orthorhombic SnSiO4 [C2221], +1.6% axial strain in the [100] direction / DFT-PBE / cell parameter a: 7.552 Å / lattice constant b: 7.407 Å / unit cell dimension c: 7.554 Å / theoretical density: 3.313 g/cc / mean NN distance: 1.693 Å / minimum distance from Si to its nearest neighbors: 1.640 Å
Cd4SeTe3 [Pm] / DFT-PBEsol / cell parameter a: 7.405 Å / lattice constant b: 4.523 Å / unit cell dimension c: 7.824 Å / theoretical density: 5.776 g/cc / mean NN distance: 2.727 Å / β (conventional cell): 90.04 °
orthorhombic NdFe10Si2 [Immm] / DFT-PBE / cell parameter a: 4.721 Å / lattice constant b: 8.395 Å / unit cell dimension c: 8.448 Å
orthorhombic Mo2RuCuAl8 [Pmm2], under biaxial strain of -1% in the (001) plane / DFT-r2SCAN / cell parameter a: 2.754 Å / lattice constant b: 4.332 Å / unit cell dimension c: 17.53 Å / theoretical density: 4.546 g/cc / mean NN distance: 2.553 Å / minimum distance from Ru to its nearest neighbors: 2.491 Å
tetragonal SrZrPd4Ga4 [P4mm], under biaxial strain of -4.5% in the (001) plane / DFT-PBE / cell parameter a: 3.995 Å / unit cell dimension c: 11.52 Å / theoretical density: 7.980 g/cc / mean NN distance: 2.624 Å / minimum distance from Sr to its nearest neighbors: 3.111 Å / maximum distance from Sr to its first-shell neighbors: 3.622 Å
trigonal Bi4Sb2Te5Se [P3m1], under biaxial strain of +1% in the (0001) plane / PBE+D3(BJ) / cell parameter a: 4.391 Å / unit cell dimension c: 23.23 Å / theoretical density: 7.693 g/cc / mean NN distance: 3.062 Å / minimum distance from Bi to its nearest neighbors: 3.000 Å / maximum distance from Bi to its first-shell neighbors: 3.256 Å
monoclinic In2GaP3 [Cm], under biaxial strain of -1% in the (001) plane / DFT (LDA) / cell parameter a: 6.890 Å / lattice constant b: 11.94 Å / unit cell dimension c: 7.000 Å / theoretical density: 4.789 g/cc / mean NN distance: 2.403 Å / minimum distance from Ga to its nearest neighbors: 2.343 Å
trigonal GeSi2 [P3m1] / DFT-PBEsol / cell parameter a: 3.892 Å / unit cell dimension c: 9.527 Å / theoretical density: 3.422 g/cc / mean NN distance: 2.373 Å / minimum distance from Ge to its nearest neighbors: 2.388 Å / maximum distance from Ge to its first-shell neighbors: 2.403 Å
orthorhombic NbMo3Se8 [Pmm2] / r2SCAN+D3(BJ) / cell parameter a: 3.345 Å / lattice constant b: 12.86 Å / unit cell dimension c: 5.794 Å / theoretical density: 6.747 g/cc / mean NN distance: 2.537 Å / minimum distance from Nb to its nearest neighbors: 2.562 Å
cubic Eu3Ir4Ge4 [I-43m] / PBE+U / cell parameter a: 7.746 Å [expt.: a = 7.658 Å (diffraction)]
Ge2Ga2Se5 [P-3m1] / rev-vdW-DF2 / cell parameter a: 3.835 Å / unit cell dimension c: 15.71 Å / theoretical density: 5.643 g/cc / mean NN distance: 2.654 Å
ZnSnS2, two-dimensional crystal / DFT-PBE / cell parameter a: 3.866 Å / mean NN distance: 2.446 Å / geometric thickness (center to center of the outermost atoms): 4.806 Å
Ag2Co2AlGaO6 [Pmm2], +2.4% biaxial strain in the (001) plane / DFT-PBE (remark: not the ground state) / cell parameter a: 3.434 Å / lattice constant b: 3.938 Å / unit cell dimension c: 10.64 Å / theoretical density: 6.076 g/cc / mean NN distance: 2.017 Å / minimum distance from Ga to its nearest neighbors: 1.886 Å
orthorhombic PbAl2ZrO6 [Imm2], under biaxial strain of -1.5% in the (010) plane / DFT-PBEsol / cell parameter a: 5.291 Å / lattice constant b: 7.556 Å / unit cell dimension c: 5.185 Å / theoretical density: 7.184 g/cc / mean NN distance: 1.959 Å / minimum distance from Pb to its nearest neighbors: 2.307 Å
MoMn3O8 [P2/m], +2% biaxial strain in the (001) plane / DFT-PBE / cell parameter a: 4.639 Å / lattice constant b: 2.927 Å / unit cell dimension c: 8.910 Å / theoretical density: 5.336 g/cc / mean NN distance: 1.920 Å / minimum distance from Mn to its nearest neighbors: 1.891 Å
hexagonal Eu3Y7RhCd3 [P63/mmc] / PBE+U / cell parameter a: 9.835 Å / unit cell dimension c: 10.07 Å